ilmenite CdSnO₃ (space group R3̄), (0001)-oriented surface, 15.0 Å thick film by vdW-DF2 -> IP 6.6 eV
Al₆Se₅S, nanosheet by SCAN -> IP 6.2 eV
AgTlSe (space group Pnma), (010) surface, 9.4 Å film by HSE06@PBE -> IP 5.4 eV
tetragonal ZrOSe (space group P4/nmm), (100)-oriented surface, 3.6 Å thick film by DFT-PBEsol -> IP 5.7 eV
P-AuBr, nanosheet, 2 monolayers by PBE+D3(BJ) -> IP 5.3 eV
hexagonal GaS (space group P6₃mc), nanosheet, 1-layer by PBEsol+D3 -> IP 6.2 eV [experiment: GaS (P63/mmc): ionisation energy = 6.5 eV (ultraviolet photoemission in ultrahigh vacuum)]
beta-Ga₂O₃ (space group C2/m), (100)-oriented surface, 11.9 Å thick film by HSE06@PBE -> IP 8.4 eV
sanmartinite (ZnWO₄), (001)-oriented surface, 5.0 Å thick film by DFT-PBE -> IP 7.8 eV
ordered W₀.₅Mo₀.₅TeSe, nanosheet by HSE06@PBE -> IP 5.0 eV
alpha-quartz SiO₂ (space group P3₂21), (0001)-oriented surface, 5.5 Å thick film by HSE06@PBE -> IP 9.6 eV [experiment: SiO2 (amorphous): ionisation energy = 9.4 eV]
Bi₂Te₃, nanosheet by revTPSS -> IP 5.4 eV
In3GaN4 (space group Cm), (010) surface, 8.6 Å film by HSEsol -> IP 6.1 eV
orthorhombic TiGeO₄ (space group Cmmm), (010)-oriented surface, 16.1 Å thick film by LDA+U -> IP 7.8 eV
trigonal SrSnMoO₆ (space group P312), (112̄0)-oriented surface, 8.0 Å thick film by DFT-PBEsol -> IP 7.1 eV
YSc2In3N6 (space group C2/m), (100) surface, 7.0 Å film by DFT-PBEsol -> IP 4.3 eV
InSb, slab model of the (110) surface, thickness ~9 Å, As replacing the outermost Sb atoms by HSE06@PBE -> IP 5.0 eV
Cd₂AsPSe₆, nanosheet by WC (remark: doubtful) -> IP 5.8 eV
NiAs-type MgTe (space group P6₃/mmc), (101̄0)-oriented surface, 10.9 Å thick film by DFT-PBEsol -> IP 5.7 eV
tetragonal ordered Hf₀.₅Zr₀.₅O₂ (space group I4₁/a), (110)-oriented surface, 5.4 Å thick film by HSE06@PBE -> IP 6.4 eV
rhombohedral ordered Mg₀.₂₅Zn₀.₇₅O (space group R3̄m), (112̄0)-oriented surface, 6.1 Å thick film by DFT-PBE -> IP 5.1 eV
InGaTe2 (space group R-3m), (11-20) surface, 4.2 Å film by RPBE -> IP 5.1 eV
tetragonal ordered Sc₀.₅Ga₀.₂₅Al₀.₂₅N (space group P4/mmm), (110)-oriented surface, 6.5 Å thick film by DFT-PBEsol -> IP 3.8 eV
orthorhombic ordered In₀.₄Ga₀.₂Al₀.₄Sb (space group Imm2), (100)-oriented surface, 6.8 Å thick film by DFT-PBEsol -> IP 4.7 eV
trigonal CaZn₂As₂ (space group P3̄m1), (101̄1)-oriented surface, 9.7 Å thick film by DFT-PBE -> IP 4.7 eV